Calculated properties

[DFT-PBE] TiZrHfSe₆ (P3m1, No. 156): atomic volume = 21.6 Å3/atom
[GFN1-xTB (tight binding)] 24R-SiC, [112̄0] axis strained by +1.5%, remaining dimensions unchanged: calculated Eg = 2.05 eV [measured: unstrained SiC (24R, R3m): band gap 2.73 eV (indirect, exciton energy gap, free-exciton binding energy not added, low temperature, optical absorption and luminescence)]
[WC] ordered In₀.₄Ga₀.₆P₀.₂Sb₀.₈ (R3m, No. 160), -2% isotropic strain within the (101̄0) plane (remark: doubtful: the k-mesh, or the interpolation on it, may be too coarse): density of electronic states g(E) within roughly 0.2 eV on either side of the Fermi level = 0.076 states/eV per atom
[DFT-PBEsol] ilmenite TiMgO₃ (remark: without LO-TO splitting): highest optical phonon frequency at Γ = 702 cm^-1 [measured: highest zone-centre phonon 714 cm⁻¹ (powder, 293 K, Raman spectroscopy)]